Computed values

At the PBE level, alpha-CaF2 (-1% (001) biaxial strain) shows a volume per atom of 13.8 A^3/atom. In the lab, unstrained CaF2 (Fm-3m) shows a volume of 13.59 Å³/atom (diffraction). At the PBE level, K2TaNbO6 (space group Pmm2, orthorhombic) (remark: doubtful: the cell's symmetry or starting geometry may have kept it from a lower structure) shows a CBM effective mass of 0.42 m₀. According to r²SCAN, Hf2TiN3 (space group P-3m1) has a DOS near EF (about ±0.2 eV) of 0.328 states/eV per atom. According to Stillinger-Weber (force field), a sheet of WMoTe4 has an average two-dimensional elastic modulus E2D of 82.17 N/m. According to PBE, HgSb3 (space group I4/mmm, tetragonal) (keeping the HgBi3 lattice) has a mean magnitude of the group velocity on the Fermi surface of 9.099 10⁵ m/s. At the PBEsol level, 6H-SiC (space group P63mc, hexagonal) shows a relative energy vs. the R3m polymorph of 0.06 meV atom⁻¹. At the MACE-MPA-0 (machine-learned potential) level, Cr3MoN2 (space group Imm2, orthorhombic) shows a lowest q = 0 optical phonon frequency ν_opt (minus sign if imaginary) of 94.50 cm-1. At the GFN1-xTB (tight binding) level, GeSi3 (space group Pmma, orthorhombic) shows a volume per atom of 22.5 A^3/atom.